{"formula": "MoVPt2Te8", "sg": "P2", "xc": "r2SCAN+rVV10", "remark": "doubtful", "total magnetic moment per atom [Bohr magnetons per atom]": 0.04}
{"formula": "HfAuSiAs", "sg": "P4/nmm", "xc": "HSE06", "calculated energy gap [eV]": 0.00}
{"formula": "Ir2NiCuAl4", "sg": "Amm2", "xc": "r2SCAN+rVV10", "formation energy from the elements [eV/atom]": -0.73}
{"formula": "K2AgMnBr6", "sg": "C2/m", "case": "spins ferromagnetic", "xc": "r2SCAN", "volume [Å³/atom]": 29.5}
{"formula": "MAX-phase Ti2AlN", "xc": "PBEsol+DMFT", "largest paramagnetic-state d-shell local moment at long times [μ_B]": 0.055, "max. instantaneous d moment [μ_B]": 1.552, "quasiparticle mass enhancement": 1.168}
{"formula": "In3Al2P5", "sg": "C2/m", "case": "-2.4% biaxial strain in the (001) plane", "expt.": "In3Al2P5 (alloy, P63mc): band gap 2.23 eV (nanostructure, 300 K, photoluminescence)", "xc": "GAM", "calculated energy gap [eV]": 0.00}
{"formula": "ZrIr2Si3", "sg": "I4/mmm", "xc": "LDA", "density of states N(E) averaged over approximately EF ± 0.4 eV [states/eV per atom]": 0.471}
{"formula": "Sc2Sn2O7", "sg": "Fd-3m", "xc": "SevenNet-l3i5 (machine-learned potential)", "formation energy from the elements [eV/atom]": -2.39}